First-principles data

compound & symmetry & system & functional & remark & maximum zone-center phonon frequency (no LO-TO splitting) [cm^-1] & experiment \\
\hline
rhombohedral Sb & R-3m & +2% biaxial strain in the (0001) plane & PBEsol & without LO-TO splitting & 131 & unstrained Sb (rhombohedral beta-antimony, R-3m): highest zone-centre phonon = 150.1 cm⁻¹ (Raman microscopy) \\
hcp titanium & - & at 5 GPa & LDA & without LO-TO splitting & 238 & - \\
Ag2CuAl & P3m1 & - & EAM (force field) & without LO-TO splitting & 258 & - \\
rhombohedral ordered Mg0.5Zn0.5O & R3m, No. 160 & -0.75% biaxial strain in the (0001) plane & PBEsol & without LO-TO splitting & 548 & - \\